Formula & Space group & Case & Method & Remark & Result & observed \\
\hline
Cs₂TiBr₃I₃ & R3m & - & PBEsol & - & calculated Eg 0.83 eV & - \\
FePtPdNi & Pmmm & +1% uniaxial strain along [001] & optB86b-vdW & - & electronic density of states near the Fermi level (within about 0.2 eV) 0.916 states/eV per atom; mean carrier speed at the Fermi energy 2.857 10⁵ m/s; near-EF spin polarization -60.02 %; largest local spin magnetic moment μ_spin 3.155 μ_B & - \\
FeZnO₂ & P4mm & - & rVV10 & - & net magnetic moment μ 0.78 μB/atom & - \\
NbW₂Mo & Pm & - & PET-MAD-S 1.6 (machine-learned potential) & - & formation energy -0.04 eV per atom & - \\
TiNbO₄ & I4̄m2 & - & WC & - & cell volume per atom 12.2 A^3/atom & - \\
Cd₅S₃Se₂ & R3m & - & LDA & - & directionally averaged hole effective mass (harmonic mean) 0.238 mₑ & - \\
Sn₂CoZnS₄ & P4/mmm & - & PBEsol & doubtful & net magnetic moment μ 0.21 μB/atom & - \\
HgZnS2 & P63mc & on the lattice of HgZnSe2 & PET-MAD-S 1.6 (machine-learned potential) & - & bulk modulus B 31 GPa & - \\
PbSi4C5 & R3m & - & SevenNet-l3i5 (machine-learned potential) & - & elastic stiffness c44 81.32 GPa; Hill-averaged Poisson ratio 0.283; isotropic aggregate VP 7.800 km s⁻¹; transverse acoustic velocity vT in polycrystalline form 4.290 km s⁻¹; Debye temperature from elastic wave velocities 623.7 K & - \\
MnPt₃ & Pm3̄m & on the lattice of MnNi3 & PET-OMat-S (machine-learned potential) & - & G_Hill 285.1 GPa; isotropic Young's modulus in the Voigt–Reuss–Hill (VRH) scheme 770.9 GPa; elastic stiffness c11 1098 GPa; elastic stiffness c12 750.5 GPa; elastic stiffness c44 397.5 GPa; Hill-averaged Poisson ratio 0.352 & - \\
CsCl-type FeSi & - & - & PBEsol & - & G_Hill 123.7 GPa; isotropic Young's modulus in the Voigt–Reuss–Hill (VRH) scheme 320.2 GPa; energy relative to the P213 phase 3.29 meV per atom & FeSi (P213): shear modulus 116.5 GPa (ultrasonic interferometry with synchrotron X-rays), Young's modulus 312 GPa (polycrystal, 273 K, flexural resonance) \\
Mg4S3Te & P3m1 & - & PBEsol & - & directionally averaged hole effective mass (harmonic mean) 0.445 mₑ; G_Hill 15.48 GPa; isotropic Young's modulus in the Voigt–Reuss–Hill (VRH) scheme 42.13 GPa; elastic stiffness c11 74.62 GPa; elastic stiffness c12 42.54 GPa & - \\
YInAlSb₃ & I4mm & - & PBEsol & - & formation energy -0.29 eV per atom & - \\
MgZnGa₄O₈ & F4̄3m & +1.2% biaxial strain in the (110) plane & PBE & - & effective mass of electrons 0.24 mₑ & - \\
YMoSe₃ & P3m1 & +3.6% biaxial strain in the (0001) plane & PBE+D3(BJ) & - & net magnetic moment μ 0.40 μB/atom & - \\
GdAuSn & F4̄3m & - & HSE06 & - & net magnetic moment μ 2.35 μB/atom & - \\
Pb₂HgSn₂Te₅ & P4mm & at 1 GPa & LDA+SOC & doubtful & electronic density of states near the Fermi level (within about 0.2 eV) 0.348 states/eV per atom & - \\
GaAlNSb & Pmm2 & - & r2SCAN & - & cell volume per atom 18.4 A^3/atom & - \\
wurtzite MgTe & P63mc & at 6 GPa & PBE & - & unit cell dimension a 4.408 Å; lattice parameter c 7.167 Å; ρ 4.182 g/cm³; mean nearest-neighbour (NN) spacing 2.694 Å; min. Te–1NN distance 2.694 Å; longest Te–X distance (X = first-shell neighbor) 2.700 Å & MgTe (wurtzite, P63mc) at ambient pressure: a = 4.53, c = 7.34 Å, density 3.85 g/cm³ \\
WMoS₃Se & P3m1 & +1.6% biaxial strain in the (0001) plane, other dimensions held & rev-vdW-DF2 & - & E(ε) − E(0) 8.090 meV per atom; mean in-plane stress (negative in compression) 4.189 GPa & - \\
CaSnHfTiO6 & F-43m & on the lattice of SrSnHfTiO6 & PBE & - & calculated Eg 2.35 eV & - \\
Cd2SnGeO6 & R3 & - & PBE & doubtful: the result may have an error that comes from the set-up or the analysis & mean distance between the Cd site and its first-shell neighbors 2.315 Å & - \\
LaNbO4 & P-4m2 & - & r2SCAN & - & formation energy -3.05 eV per atom & - \\
Pb₂Hg₂SeTe₃ & Cm & -1.2% uniaxial strain along [010] & PBE & - & longest Hg–X distance (X = first-shell neighbor) 2.924 Å; mean ε_trans 0.362 % & - \\
ω-Zr & P6/mmm & - & r2SCAN & - & bulk modulus B 98 GPa & bulk modulus 104 GPa (ultrasonic interferometry at 6.9-10.9 GPa) \\
Ge₃Si & R3m & -3% biaxial strain in the (10-10) plane, other dimensions held & PBE & - & E(ε) − E(0) 23.67 meV per atom; mean in-plane stress (negative in compression) -5.912 GPa & - \\
MoAs₂ & Pa3̄ & - & optB88-vdW & - & electronic density of states near the Fermi level (within about 0.4 eV) 0.873 states/eV per atom; near-EF spin polarization 24.33 %; largest local spin magnetic moment μ_spin 1.753 μ_B & - \\
NiCu₂Al₆ & P3̄m1 & - & PBEsol & - & cell volume per atom 15.5 A^3/atom & - \\
Hf3Zr3Ti2O16 & C2 & -1% biaxial strain in the (010) plane & PBE & - & longest Ti–X distance (X = first-shell neighbor) 1.925 Å; out-of-plane strain ε⊥ for the (010) orientation 0.700 % & - \\
NaFeF₃ & Cmcm & spins alternating (001) planes & r2SCAN & - & net magnetic moment μ 0.00 μB/atom & - \\
Fe5Co6Pt2Ni & P4mm & -1.5% uniaxial strain along [110] & PBEsol & - & unit cell dimension a 2.779 Å; lattice parameter c 20.75 Å; ρ 11.21 g/cm³; mean nearest-neighbour (NN) spacing 2.411 Å; min. Co–1NN distance 2.361 Å; longest Co–X distance (X = first-shell neighbor) 2.817 Å & - \\
Cu₂PF & R3̄m & at 2 GPa & PBEsol & - & volumetric strain -2.004 % & - \\